Within DFT (PBEsol), Cr substituting for Mo in Ta3Mo2Rh (P4/mmm) (1 in 8) is found to have a DOS within ~0.4 eV of EF of 0.661 states/eV per atom. Within DFT (r2SCAN), lead incorporated on the radium sublattice in RaPo (#225) (1/16 substitution) is found to have a lattice parameter a of 7.358 Å, a mean distance between the dopant and its 6 nearest neighbours of 3.528 Å and a per-atom volume change ΔV/V0 of -1.690 %. Within PET-OMat-S (machine-learned potential), Ba substituting for Sr (15-fold site) in Sr3Ir2Ga4 (C2/m) (1 in 12) is found to have a substitution energy E_sub of 0.45 eV. Within DD-RSH-CAM, Na₂HOBr (#11) is found to have a computed largest energy gap near the Fermi level of 7.012 eV and a computed ε(lowest unoccupied) − ε(highest occupied) of 7.012 eV. Iridium incorporated on the rhodium sublattice in SrRhZnIn (#160) (1/8 substitution) was studied in DFT (PBEsol), where its DOS within ~0.4 eV of EF equals 0.554 states/eV per atom. Within HISS, Nb substituting for Ti in Hf2ZrTiO8 (P-42m) (1 in 4) is found to have a computed largest energy gap near the Fermi level of 3.163 eV, a computed ε(lowest unoccupied) − ε(highest occupied) of 2.769 eV, a total spin moment per cell of 1 Bohr magnetons and a maximum site-projected spin moment of 0.568 Bohr magnetons. The (110) surface of BNbO4 (F-43m) (13.4 Å film) was studied in SevenNet-l3i5 (machine-learned potential), where its surface energy σ equals 1.54 J m-2. Within DFT (r2SCAN), neutral interstitial copper in VSn₃S₈ (#166) (supercell size: 24 atoms) is found to have a DOS within ~0.4 eV of EF of 0.348 states/eV per atom, a spin polarization near the Fermi level of 61.93 %, a total spin moment per cell of 3 Bohr magnetons and a maximum site-projected spin moment of 1.499 Bohr magnetons. Within hybrid DFT (HSE06), Ba₂CaAu (#160) is found to have a DOS within ~0.4 eV of EF of 0.944 states/eV per atom. Selenium incorporated on the arsenic sublattice (site 1 of 2) in Ga₄As₃Sb (#25) (1/12 substitution) was studied in PET-MAD-S 1.6 (machine-learned potential), where its substitution energy E_sub equals -0.03 eV. Pb₃CdS₂Se₂(11-20) surface (#166) (4.2 Å slab) was studied in PET-MAD-S 1.6 (machine-learned potential), where its surface energy σ equals 0.20 J m-2. Within MACE-MPA-0 (machine-learned potential), MgBe₂N₂(10-11) surface (#164) (6.8 Å slab) is found to have a surface energy σ of 1.39 J m-2. rocksalt chromium(III) nitride was studied in rMS-RPBEl (remark: not the ground state), where its magnetic moment equals 1.45 μ_B/atom. Hf substituting for Am in RbAmCO5 (P63/mmc) (1 in 6) was studied in PBEsol+U (remark: doubtful), where its DOS within ~0.4 eV of EF equals 0.075 states/eV per atom and its spin polarization near the Fermi level equals 4.62 %. Phosphorus incorporated on the selenium sublattice (site 1 of 5) in W₃MoS₃Se₅ (#156) (1/15 substitution) was studied in rev-vdW-DF2 (remark: doubtful), where its substitution energy E_sub equals 1.14 eV. A neutral vacancy on the iridium sublattice in LiIrF₆ (#148) (supercell size: 32 atoms) was studied in DFT (r2SCAN), where its DOS within ~0.4 eV of EF equals 0.439 states/eV per atom, its spin polarization near the Fermi level equals -3.28 %, its total spin moment per cell equals 2.719 Bohr magnetons and its maximum site-projected spin moment equals 1.140 Bohr magnetons. Within DFT-LDA, GeSi₅(010) surface (#11) (7.7-Å-thick slab passivated with hydrogen) is found to have a computed band gap Eg of 1.12 eV. Rhenium incorporated on the tantalum sublattice in cubic potassium metatantalate (1/7 substitution) was studied in hybrid DFT (HSE06), where its computed largest energy gap near the Fermi level equals 1.285 eV, its computed ε(lowest unoccupied) − ε(highest occupied) equals 0.752 eV, its total spin moment per cell equals 2 Bohr magnetons and its maximum site-projected spin moment equals 1.538 Bohr magnetons. Measurements on undoped KTaO3 (Pm-3m) find a band gap of 3.42 eV. TiAl3Cu12 (Fmm2) was studied in SOGGA (remark: doubtful: it includes the strain energy of another functional's geometry), where its energy relative to the composition-weighted average of TiCu₃ and AlCu₃ in their Pmmn forms equals 8.147 meV per atom. Within HISS, Hf₂Mn₃Ge(10-10) surface (#194) (8.5 Å slab) (remark: doubtful: it includes the strain energy of another functional's geometry) is found to have a surface energy σ of 1.81 J m-2. Within DFT (r2SCAN), NbPtGe (#187) is found to have a lattice parameter a of 4.331 Å and a unit cell dimension c of 2.949 Å. Within DFT-LDA, Sc₆FeCoAg₄ (#38) (remark: doubtful: it includes the strain energy of another functional's geometry) is found to have a heat of formation of -0.29 eV atom⁻¹. Within SCAN, Li₁₂TaBi₃O₁₆ (#160) (remark: doubtful) is found to have a hole effective mass (harmonic mean over directions) of 2.737 m0. Within evGW0@r2SCAN, an ultrathin sheet of SbSeCl (#186) (1L) is found to have a computed band gap Eg of 2.72 eV. A neutral vacancy on the fluorine sublattice in K₃NaP₂O₆F₂ (#164) (supercell size: 42 atoms) was studied in r2SCAN+D3(BJ), where its computed largest energy gap near the Fermi level equals 2.054 eV and its computed ε(lowest unoccupied) − ε(highest occupied) equals 2.054 eV. Phosphorus incorporated on the carbon sublattice (next to 1 Si, 2 Ti and 1 W) in WTi₂SiC₄ (#6) (1/16 substitution) was studied in hybrid DFT (HSE06), where its substitution energy E_sub equals 0.05 eV. Within DFT (r2SCAN), Os₄Sb₄Te₃S (#1) is found to have a volume per atom of 21.6 A^3/atom. Within DFT (PBEsol), CdPbAsSb (#24) is found to have a DOS within ~0.4 eV of EF of 0.197 states/eV per atom. Within DFT (r2SCAN), the (001) surface of Rh2Zn (I4/mmm) (16.4 Å film) is found to have a work function Φ of 5.11 eV. Zr substituting for Ta in TaNb2MoC2 (P3m1) (1 in 4) was studied in DFT (r2SCAN), where its lattice parameter a equals 3.122 Å, its unit cell dimension c equals 9.794 Å, its mean distance between the dopant and its 3 nearest neighbours equals 2.260 Å and its per-atom volume change ΔV/V0 equals 1.192 %. Within hybrid DFT (HSE06), Sr₃SiO(100) surface (#62) (14.1 Å slab) is found to have a computed band gap Eg of 0.42 eV. Measurements on bulk Sr3SiO (Pnma) find a band gap of 0.84 eV (powder, diffuse reflectance). Within r2SCAN+rVV10, TiNb₃C₂As₂(11-20) surface (#156) (6.5 Å slab) (remark: doubtful: it includes the strain energy of another functional's geometry) is found to have a surface energy σ of 2.63 J m-2.